Computed values

PBE0@PBE gives the (11-20) CuPt-ordered GaP0.5As0.5 surface (slab thickness = 3.9 Å) a calculated E_gap of 3.03 eV. In the lab, bulk GaP0.5As0.5 (alloy, F-43m) shows a band gap of 2.0 eV (300 K).
PBEsol gives Ni6Pd3Fe2Mn [Pm, no. 6] a total magnetic moment per atom of 1.19 μB per atom.
HSE06 gives Bi substituting for Mo in WMoSe4 [P-1] (1 in 4) (remark: doubtful: the step to a band edge, which was taken from another method's bands, may not hold here) a calculated highest occupied to lowest unoccupied eigenvalue gap of 0.000 eV.
vdW-DF-C09 predicts that Zr3Hf2Si2N3 [Immm, no. 71] (remark: doubtful: it includes the strain energy of another functional's geometry) has an E_f of -1.26 eV per atom.
PBE predicts that a neutral N vacancy defect (next to 6 Hf) in Zr2Hf2CN3 [P-6m2, no. 187] (supercell size: 32 atoms, reference: pure elements) (remark: doubtful: it includes the strain energy of another functional's geometry) has a defect formation energy of 4.23 eV.
PBEsol predicts that the (110) ordered Hf0.5Zr0.5O2 surface [I4_1/a, no. 88] (slab thickness = 5.4 Å) has an electron affinity χ of 2.44 eV.
r2SCAN gives a Pb-on-Bi substitution in BiMgLi2 [P4/mmm, no. 123] (substituted fraction x = 1/8) an a-axis lattice constant of 4.354 Å, a c of 4.403 Å, a ⟨dNN⟩ (dopant site, 12-fold coordination) of 3.089 Å and a volumetric strain based on volume per atom of -0.095 %.
LDA+U gives a free-standing 2D crystal of CuSnO2 [P4mm, no. 99] (2L) a calculated E_gap of 0.00 eV.
LDA predicts that the (10-10) surface of C14 HfAl2 [P63/mmc] (4.5 Å film) has a density of states N(E) averaged over approximately EF ± 0.2 eV of 0.813 states/eV per atom.
MEAM (force field) gives fcc Co an atomic volume of 11.1 A^3/atom. In experiments on it, the volume is 11.17 Å³/atom (diffraction).
PBEsol predicts that the (100) surface of HFeSe2 [Pnma] (6.0 Å film) (remark: doubtful) has a surface energy σ of 0.51 J m⁻².
LDA predicts that the (010) surface of CsHClF [Ima2] (6.9 Å film) has an E_vac − E_VBM of 6.86 eV.
PBEsol predicts that Nb6C5N [P-31m, no. 162] has a density of states N(E) averaged over approximately EF ± 0.4 eV of 0.422 states/eV per atom and an E_mix (ref. NbN and NbC, both P63/mmc) of -10.33 meV/atom.
PBE+D3(BJ) predicts that a sheet of VOCl [Pmmn] (1 layer) has a WF of 5.19 eV.
TPSS gives In2SiGeO7 [Cm, no. 8] a hole effective mass (harmonic mean over directions) of 1.905 m0.
PBEsol predicts that MnP-type NiGe has an a-axis lattice constant of 5.307 Å, a length of lattice vector b of 3.452 Å, a c of 5.728 Å, a mass per unit volume of 8.311 g/cm3, a ⟨dNN⟩ of 2.324 Å and a min. internuclear distance of 2.324 Å. When NiGe (Pnma) is measured, a = 5.381, b = 3.428, c = 5.811 Å (diffraction, on the paper's own axes).
r2SCAN gives the (100) SnSi2 surface [I-4m2, no. 119] (slab thickness 8.2 Å, H-passivated) a nucleus-to-nucleus film thickness excluding hydrogen atoms of 6.256 Å and a smallest separation between two non-hydrogen atoms of 2.346 Å.
r2SCAN+SOC predicts that substitutional Cd in face-centered cubic Al (substituted fraction x = 1/27) has a density of states N(E) averaged over approximately EF ± 0.4 eV of 0.353 states/eV per atom.
PBE predicts that the (11-20) InCuSSe surface [R3m, no. 160] (slab thickness = 8.0 Å) has an E_vac − E_VBM of 4.79 eV.
PBE predicts that tetragonal Pt2Si (remark: doubtful: it includes the strain energy of another functional's geometry) has an E_f of -0.67 eV per atom. As measured, it has a formation enthalpy of -213 kJ/mol (298 K).
PBE+D3(BJ) gives a neutral S vacancy (site 3 of 3) in Hf2Sn2S3Se5 [Pm] (24-atom cell, from the pure elements) (remark: doubtful) a defect formation energy of 1.70 eV.
HSE06@PBE gives ordered AlP0.5As0.5 [P3m1, no. 156] a calculated direct band gap of 2.774 eV.
PBE+D3 gives a slab model of the (10-10) surface of GaN (ca. 14 Å thick, outermost gallium exchanged for aluminum) an E_vac − E_VBM of 5.36 eV.
r2SCAN+D3(BJ) predicts that the (11-20) surface of ZnSiN2 [P3m1] (4.6 Å film) has a surface energy σ of 1.77 J m⁻².
r2SCAN predicts that the (110) surface of TaCo2Al [P4/mmm] (5.9 Å film) (remark: doubtful: it includes the strain energy of another functional's geometry) has a surface energy σ of 2.48 J m⁻².
PBE predicts that the (11-20) SnCdS3 surface [R-3, no. 148] (slab thickness = 9.9 Å) has an electron affinity χ of 5.18 eV.
WC predicts that the (010) ZnHgCdTe3 surface [Imm2, no. 44] (slab thickness = 4.5 Å) has an electron affinity χ of 3.25 eV.
PET-MAD-S 1.6 (machine-learned potential) predicts that the (11-20) ordered Sn0.8Ge0.2Se0.2Te0.8 surface [R3m, no. 160] (slab thickness = 8.7 Å) has a surface energy σ of 0.21 J m⁻².
PBEsol predicts that the (11-20) Ca2N surface [R-3m, no. 166] (slab thickness = 8.9 Å) has a surface energy σ of 0.90 J m⁻².
PBE+D3 predicts that the (10-10) surface of wurtzite InN [P63mc] (12.3 Å film) has an E_vac − E_VBM of 5.12 eV.
PBE predicts that a Cu-on-Ag substitution in Al2AgPd4Li [R-3m, no. 166] (substituted fraction x = 1/4) (remark: doubtful: it includes the strain energy of another functional's geometry) has a substitution energy E_sub of -0.40 eV.
revPBE gives the (001) surface of CoWP [Pnma] (13.4 Å film) a calculated E_gap of 0.00 eV.